Calculated properties

HfTiO4 in Pmc21 by HSE06 hybrid DFT -> calculated Eg 4.29 eV; vs experimental value: HfTiO4 (orthorhombic, Pbcn): optical gap = 3.42 eV (film, as deposited, indirect allowed transition, XPS Hf:Ti 0.48:0.52, optical absorption)
Rb2NbSeBr3Cl2 in #42 by HISS -> calculated Eg 2.80 eV
SbPO2F6 in #2 by r²SCAN+rVV10 -> calculated Eg 5.58 eV
hexagonal tungsten disilicide, under uniaxial strain of +1% in the [1-100] direction by HSE06 hybrid DFT -> calculated Eg 0.43 eV; vs experimental value: WSi2 (hexagonal, P6222): band gap = 0.4 eV (film, resistivity vs temperature)
NbRh in #123, (100) plane strained biaxially by +0.8% by HSE06 hybrid DFT -> calculated Eg 0.00 eV; vs experimental value: unstrained NbRh (L1_0, P4/mmm): band gap = 0 eV (a metal, no gap)
Y2Ni6B in #225 by HSEsol -> calculated Eg 0.00 eV
ditungsten nitride (W2N) in #194, (10-10) plane strained biaxially by +3% by r2SCAN meta-GGA -> calculated Eg 0.00 eV
Pd2In in #2 by HSE06 hybrid DFT -> calculated Eg 0.00 eV
La3Cd2 in #139 by WC -> calculated Eg 0.00 eV
kesterite AgCuZnSnSe4 by GW (G0W0@HSE06) -> calculated Eg 0.79 eV; vs experimental value: AgCuZnSnSe4 (alloy, I-4): band gap = 1.12 eV (film)
M'-type yttrium tantalate by HSE06 hybrid DFT -> calculated Eg 5.76 eV; vs experimental value: optical gap = 5.1 eV (at an unstated temperature, from absorption and luminescence, on a powder)
SrAu2Te2 in #139 by HSE03 -> calculated Eg 0.25 eV
ordered Si2.5Ge1.5C in #160 by r²SCAN+SOC -> calculated Eg 0.00 eV
LiLuSeTe in P3m1 by HSE06 hybrid DFT -> calculated Eg 2.49 eV
CaY2Pt3 in P4/mmm by AM05 -> calculated Eg 0.00 eV
LiAgB2S4 in #82 by optB86b-vdW -> calculated Eg 2.06 eV
magnesium orthogermanate (Mg2GeO4) in #74, pressure: 12 GPa by DFT (PBEsol) -> calculated Eg 3.30 eV; vs experimental value: Mg2GeO4 (spinel, Fd-3m): optical gap = 5.1 eV (film, spectroscopic ellipsometry)
CaIrB in #187 by HSE06 hybrid DFT -> calculated Eg 0.00 eV
dimanganese phosphide (Mn2P) in #140, strained +1.2% in shear between [001] and [110] by HSE06 hybrid DFT -> calculated Eg 0.00 eV; vs experimental value: unstrained Mn2P (P-62m): band gap = 0 eV (a metal, no gap)
KBaBO3 in #12 by GW (G0W0@r²SCAN) -> calculated Eg 5.59 eV
Na3AlAs2 in #72 by HSE06 hybrid DFT -> calculated Eg 1.65 eV
SrThCl6 in #148 by MS0 -> calculated Eg 5.28 eV
HfWS2Te2 in P3m1 by optPBE-vdW -> calculated Eg 0.00 eV
TaTiSi in Cmcm by HSEsol+SOC -> calculated Eg 0.00 eV
Fr2RhF5 in #123, (001) biaxial strain, ε∥ = -3%, ε⊥ = 0 by HSE06 hybrid DFT -> calculated Eg 2.40 eV
aluminum niobate (AlNbO4) in #13, (100) plane strained biaxially by +2% by HSE06 hybrid DFT -> calculated Eg 4.58 eV
B2BrI5 in Pm by optB88-vdW -> calculated Eg 2.42 eV
ordered PbS0.25Te0.75 in #12, under uniaxial strain of +1.5% in the [010] direction by r²SCAN0 -> calculated Eg 1.82 eV
B3N2P in #119, pressure: 10 GPa by MGGAC -> calculated Eg 1.85 eV
Ba2LaBiO6 in C2/m by DFT (PBEsol) -> calculated Eg 2.07 eV; vs experimental value: optical gap = 1.77 eV (monoclinic double perovskite, powder, diffuse reflectance)
Zr2W3N5 in #187, with the lattice vectors of Ti2W3N5 by HSE06 hybrid DFT -> calculated Eg 0.00 eV
TiPd2Sb in #123 by HSE06 hybrid DFT -> calculated Eg 0.00 eV